Calculated properties

| Compound | Symmetry | Case | Theory | Remark | Result | experiment |
|---|---|---|---|---|---|---|
| BeP$_{2}$ | P2$_{1}$/c, No. 14 | +1% biaxial strain in the (010) plane, other dimensions held | DSH | - | calculated band gap E$_{g}$ 1.85 eV | - |
| NpCuPO | P4/nmm, No. 129 | +2.4% uniaxial strain along [001] | SCAN+rVV10 | - | DOS within ~0.2 eV of E$_{F}$ 1.339 states/eV per atom; spin polarisation near the Fermi level 94.99 %; highest spin magnetic moment among all atomic sites 3.369 μB | - |
| CoSe$_{2}$ | C2/m, No. 12 | at 9 GPa | PBEsol | - | mean atomic volume 15.4 A^3/atom | CoSe2 (Pa-3) at ambient pressure: volume = 16.76 Å³/atom (diffraction) |
| LuGaO$_{3}$ | Pm-3m, No. 221 | - | vdW-DF-C09 | - | calculated minimum direct energy gap 3.736 eV | - |
| B19 TiAu | Pmma | +1.5% uniaxial strain along [010] | r2SCAN | - | maximum distance from Au to its first-shell neighbors 3.028 Å; average lateral strain -0.484 % | - |
| Mg$_{2}$Zn$_{2}$TeS$_{3}$ | Cm, No. 8 | - | PBEsol | doubtful | harmonic mean of the directional hole effective masses 0.427 m_0 | - |
| Cd3S2Se | P63mc | - | Stillinger-Weber (force field) | - | mean atomic volume 25.8 A^3/atom | - |
| Nb$_{3}$Ni$_{2}$ | P6$_{3}$/mmc, No. 194 | +3.38% shear strain between [11-20] and [0001] | r2SCAN | - | mean distance to the closest neighbouring atom 2.472 Å; minimum first-shell distance around Ni 2.459 Å; maximum distance from Ni to its first-shell neighbors 2.554 Å | - |
| Sr$_{3}$Sb$_{2}$P | P-62m, No. 189 | - | TM | - | E$_{form}$ -1.01 eV atom⁻¹ | - |
| CmS2 | P21/m | +1.6% uniaxial strain along [001] | MS1 | - | net spin moment 0.00 μB/atom | - |
| MnMoIr$_{6}$ | P-6m2, No. 187 | spins up-up-down | PBEsol | - | mean distance to the closest neighbouring atom 2.674 Å | - |
| PbIn2SnO6 | R-3 | - | PBEsol | - | calculated minimum direct energy gap 1.748 eV | - |